At the G0W0@r²SCAN (with r²SCAN's spin-orbit coupling added) level, Cd2TeSe in P-4m2 shows a calculated excess of the least direct gap over the band gap by G0W0 with spin-orbit coupling of 0.00 eV.

At the Boltzmann equation in r²SCAN+rVV10 level, emplectite BiCuS2 shows a share of the lattice thermal conductivity that is tunnelling between modes at 300 K by the Boltzmann equation in r2SCAN of 3.45 %, a ratio of the best direction's lattice thermal conductivity to the worst's at 300 K by the Boltzmann equation in r2SCAN of 2.37, a lattice thermal conductivity in its worst direction at 300 K by the Boltzmann equation in r2SCAN of 1.82 W/(m K), a mean width of the phonons, as a share of their frequency, at 300 K by the Boltzmann equation in r2SCAN of 3.73 % and a mean lattice thermal conductivity at 300 K by the Boltzmann equation in r2SCAN of 3.01 W/(m K). Measurements on it find a thermal conductivity of 0.5 W/(m K) (300 K).

According to DFT (r2SCAN), ThIrSb in F-43m (temperature: 900, carriers: holes, doping: 19) has a polar phonon's effective energy of 13 meV and a longitudinal modulus, as AMSET was given it of 186 GPa.

According to DFT (r2SCAN), Be5Ga2N2S5 in R3m (temperature: 300, grain: 20) has a lattice thermal conductivity along c at 300 K by the Boltzmann equation in r2SCAN of 29.63 W/(m K).

According to DFT (r2SCAN), CsHfZr3As2Te4 in Pm has a spin polarisation of the current, negative for the minority spin of 0.00 %, a lowest plasma frequency of any direction of 0.33 eV, a highest plasma frequency of any direction of 3.68 eV, a resistivity times mean free path of 32.8 10⁻¹⁶ Ω m², a resistivity times mean free path, along the best axis of 20.4 10⁻¹⁶ Ω m² and a root-mean-square Fermi velocity of 5.05 10⁵ m/s.

At the strained cells' levels (r²SCAN, without spin-orbit coupling) level, KNaGa2Sb8 in Pmn2_1 (temperature: 600, bands: hse06, carriers: electrons, doping: 19) shows an electrons' deformation potential of 3.4 eV.

At the hybrid DFT (HSE06) level, hexagonal GeSb4Te7 in P-3m1 shows a calculated least direct gap of 0.54 eV.

At the DFT (r2SCAN) level, Rb2Ba2O in P6_3/mmc shows a volume of 49.9 Å³ per atom.

According to r²SCAN+U, GaVO4 in C2/m has a calculated least direct gap of 2.72 eV.

At the DFT (r2SCAN) level, Na7BiMg2HgTeO12 in C2 shows a lattice thermal conductivity in its best direction at 300 K by the Boltzmann equation in r2SCAN of 2.73 W/(m K).

At the DFT (r2SCAN) level, Nb2WO3 in P4/mmm shows a largest atomic moment of 0.18 μB, a magnetisation of 0.00 T, a size of the spin polarisation at Fermi level of 0.00 % and a lead of parallel spins over the best other order of -6 meV per magnetic atom.

According to DFT (r2SCAN), Cu3TeS2 (051) in Imm2 has a surface energy of 0.49 J/m².

According to hybrid DFT (HSE06), Ca3Ta2O8 in I4_1/a has a calculated band gap of 5.86 eV.

According to DFT (r2SCAN), CrTc4Si3 in I4/mcm has a density of 8.38 g/cm³, a cohesive energy of 5.75 eV/atom and a states at Fermi level of 0.709 per eV per atom.

According to PBEsol, with HSE06's band energies, CoAu2AlO4 in P-3m1 (carriers: holes) has a hole mobility from full matrix elements, along the best axis of 410 cm²/(V s), a hole mobility in the basal plane, where the crystal is tetragonal, trigonal or hexagonal of 410 cm²/(V s), a hole mobility along c, where the crystal is tetragonal, trigonal or hexagonal of 64 cm²/(V s), a weighted hole mobility of 930 cm²/(V s), a momentum relaxation time of holes of 82 fs and a size of the Seebeck coefficient with 10¹⁸ holes per cm³, by that model of 530 μV/K.

According to Boltzmann equation in PET-MAD, on a structure that the potential relaxed and DFT didn't, Be2TiSiN4 in I-42m (temperature: 300, grain: 20) has a mean lattice thermal conductivity at 300 K by the Boltzmann equation in a learned potential of 50.62 W/(m K), a lattice thermal conductivity in its best direction at 300 K by the Boltzmann equation in a learned potential of 56.49 W/(m K), a lattice thermal conductivity in its worst direction at 300 K by the Boltzmann equation in a learned potential of 38.88 W/(m K), a ratio of the best direction's lattice thermal conductivity to the worst's at 300 K by the Boltzmann equation in a learned potential of 1.45, a mean lattice thermal conductivity with one isotope of each element at 300 K by the Boltzmann equation in a learned potential of 52.47 W/(m K) and a mean width of the phonons, as a share of their frequency, at 300 K by the Boltzmann equation in a learned potential of 0.40 %.